First-principles data

1. pyrite-type platinum diantimonide: r2SCAN average volume per atom 23 Å³ per atom; vs experiment: volume = 22.28 Å³/atom (diffraction)
2. K3TiS4 (space group P3): r²SCAN+rVV10 average volume per atom 29 Å³ per atom
3. BiSI (bismuth sulfoiodide) (space group P3m1): r²SCAN+D4 average volume per atom 33 Å³ per atom; vs experiment: BiSI (Pnma): volume = 29.62 Å³/atom (diffraction)
4. KCr2F6 (space group P212121): r²SCAN+U average volume per atom 16 Å³ per atom
5. AuCu3-type UIr3: PBE average volume per atom 17 Å³ per atom; vs experiment: volume = 16.45 Å³/atom (diffraction)
6. MgCo5Al4 (space group C2/m): r2SCAN average volume per atom 12 Å³ per atom
7. orthorhombic dicalcium silicide: LAK average volume per atom 27 Å³ per atom
8. Li6NBr3 (space group Fm-3m): r²SCAN+rVV10 average volume per atom 18 Å³ per atom; vs experiment: volume = 17.59 Å³/atom (diffraction)
9. MgZn3TeS3 (space group Cm): r²SCAN+rVV10 average volume per atom 22 Å³ per atom
10. Mn3F7 (space group Cc): r²SCAN+U average volume per atom 15 Å³ per atom
11. Hf2Co2In (space group Cmmm): r2SCAN average volume per atom 17 Å³ per atom
12. Rb4Na2Pd3H6 (space group I4/mmm): r2SCAN average volume per atom 21 Å³ per atom
13. Ta2CN (space group R-3m): PBE average volume per atom 11 Å³ per atom
14. Ba2Cr2Se3S (space group Pm): PBE average volume per atom 28 Å³ per atom
15. BaMg3Te4 (space group I-42m): r2SCAN average volume per atom 34 Å³ per atom
16. NiBi2 (space group Pbcm): r²SCAN+rVV10 average volume per atom 24 Å³ per atom
17. MoF5 (molybdenum pentafluoride) (space group C2/m): r²SCAN+U average volume per atom 15 Å³ per atom; vs experiment: volume = 14.65 Å³/atom (diffraction)
18. Mg2MoB5 (space group Amm2), non-spin-polarized: r2SCAN average volume per atom 10 Å³ per atom
19. NiNbF6 (space group P-1): r²SCAN+U average volume per atom 13 Å³ per atom
20. Bi2O3 (bismuth oxide) (space group Pnma): r²SCAN+rVV10 average volume per atom 17 Å³ per atom; vs experiment: Bi2O3 (P-421c): volume = 16.88 Å³/atom (diffraction)
21. MnV3O(OH)10·H2O (space group P1): r²SCAN+U+rVV10 average volume per atom 8 Å³ per atom
22. HfZrPd (space group P4/nmm): r2SCAN average volume per atom 20 Å³ per atom
23. ZrI2 (space group R3m): r²SCAN+rVV10 average volume per atom 31 Å³ per atom; vs experiment: ZrI2 (P21/m): volume = 31.61 Å³/atom (diffraction)
24. CsNiI3 (space group Pm-3m): r²SCAN+rVV10 average volume per atom 34 Å³ per atom; vs experiment: CsNiI3 (P63/mmc): volume = 36.41 Å³/atom (100 K, diffraction)
25. CaCeF6 (space group P42/m): r2SCAN average volume per atom 14 Å³ per atom
26. CuMoTe2Cl (space group P-3m1): r²SCAN+rVV10 average volume per atom 23 Å³ per atom
27. LiFe4RuO8 (space group C2/m): r²SCAN+U average volume per atom 10 Å³ per atom
28. LiNiF4 (space group C2/m): r²SCAN+U average volume per atom 10 Å³ per atom
29. AgNb2Te4 (space group Pm): r²SCAN+rVV10 average volume per atom 26 Å³ per atom
30. Y3UN4 (space group Pm-3m): r2SCAN average volume per atom 15 Å³ per atom
31. double perovskite Cs2AgGaBr6 (space group Fm-3m): r²SCAN+rVV10 average volume per atom 31 Å³ per atom
32. CsLiHgS2 (space group I-4m2): r2SCAN average volume per atom 26 Å³ per atom